DFT results

| compound | space group | system | theory | remark | result | expt. |
|---|---|---|---|---|---|---|
| GeSi2O6 | C222, orthorhombic | +3% (001) biaxial strain | PW91 | - | calculated band gap 4.5 eV | - |
| FeGe2 | Fmmm, orthorhombic | -1% (110) biaxial strain | RPBE | doubtful: the run may have ended in a false, metastable or unconverged electronic or spin state | density of states within about 0.4 eV of the Fermi level 0.409 states/eV per atom; largest spin moment on one atom 1.347 μB | unstrained FeGe2 (I4/mcm): ordered moment 1.2 μB (for Fe) |
| MoWRu4Co2 | P-6m2, hexagonal | +2% (0001) biaxial strain | revPBE | - | net magnetic moment 0.4 μB per atom | - |
| Hg2GeSe4 | I-4, tetragonal | +0.5% (100) biaxial strain | DFT (PBEsol) | - | calculated band gap 0.3 eV | unstrained Hg2GeSe4 (I-4): band gap 1.17 eV (powder, UV-vis diffuse reflectance) |